Computed values

HSE06@PBE predicts that substitutional Sb on the Si site (Sb_Si) in sinoite (Si2N2O) (on 1 of 12 sublattice sites) has a calculated widest gap near the Fermi level of 2.330 eV, a calculated gap between filled and empty levels of 1.478 eV, a net spin moment of the cell of 1 μB and a largest spin moment on one atom of 0.191 μB.
DFT (PBE) predicts that rhombohedral ScAlO3 (scandium aluminum oxide) [#161] has a bulk modulus of 182 GPa. Experiment gives ScAlO3 (Pnma) a bulk modulus of 218 GPa (isothermal equation of state from diffraction to 5.2 GPa).
RPBE predicts that the (11-20) facet of rhombohedral CaPbTe2 (calcium lead telluride) [#166] (4.5 Å thick) (remark: doubtful: it includes the strain energy of another functional's geometry) has a surface energy of 0.20 J/m2.
PET-MAD-S 1.6 (machine-learned potential) gives tetragonal Zn5SSe4 [#119] an elastic constant C44 of 41.72 GPa, a Poisson's ratio (Hill average) of 0.291, a longitudinal speed of sound in a polycrystal of 4.536 km/s, a transverse speed of sound in a polycrystal of 2.464 km/s and an elastic Debye temperature of 291.7 K.
DFT (PBEsol) predicts that substitutional Zr on the Ti site (Zr_Ti) (site 2 of 2) in tetragonal Ti5CoIn2N2 (titanium cobalt indium nitride) [#139] (20% Zr-doped) (remark: not the ground state) has a density of states within about 0.4 eV of the Fermi level of 0.933 states/eV per atom, a spin polarisation near the Fermi level of -8.86 %, a net spin moment of the cell of 1.072 μB and a largest spin moment on one atom of 0.630 μB.
PET-MAD-S 1.6 (machine-learned potential) predicts that Zr substituting for Y in YRh3B [R-3m] (1 in 7) has a substitution energy of -0.17 eV.
HSE06@PBE gives the (11-20) facet of trigonal In2GaAlN4 (indium gallium aluminum nitride) [#156] (8.4 Å thick) an ionization energy of 6.11 eV.
DFT-LDA predicts that the (11-20) surface of InAlP2 [P3m1] (14.0 Å film) has an electron affinity of 4.29 eV.
PET-MAD-S 1.6+D3(BJ) (machine-learned potential) gives a 2D slab of orthorhombic Sn2NBr [#31] (2-layer) a cleavage energy of 0.34 J/m2.
HSE06 hybrid DFT gives monoclinic MnFeAlGaF10 [#8] a net magnetic moment of 0.64 μB/atom.
DFT (PBEsol) predicts that Pt2Ni2GeSi3 [Pm] has a density of states within about 0.4 eV of the Fermi level of 0.255 states/eV per atom.
PBE+rVV10L gives the (11-20) facet of rhombohedral AuAg intermetallic [#166] (4.4 Å thick) a work function of 4.84 eV.
DFT (PBEsol) gives tetragonal MgHfO3 (magnesium hafnium oxide) [#140] a formation energy of -2.98 eV/atom.
HSE06@PBE gives the (1 1 0) facet of cubic BN (19.1 Å thick) a calculated smallest direct gap of 4.571 eV. Experiment gives BN (hexagonal (h-BN), P63/mmc) a smallest direct gap of 6.4 eV (film, 300 K, photocurrent spectroscopy).
PBEsol+D3 gives In5GaTe3Se3 [Cm] (remark: doubtful: it includes the strain energy of another functional's geometry) a formation energy of -0.38 eV/atom.
MACE-MPA-0 (machine-learned potential) predicts that rhombohedral Al2InGaO6 (aluminum indium gallium oxide) [#146] has an elastic constant C44 of 89.41 GPa, a highest zone-centre vibration of the computed cell of 671.5 cm⁻¹, an energy of mixing from In3GaO6 and Al3GaO6 in the R3 structure of 35.96 meV/atom, a Poisson's ratio (Hill average) of 0.281, a longitudinal speed of sound in a polycrystal of 7.617 km/s and a transverse speed of sound in a polycrystal of 4.203 km/s.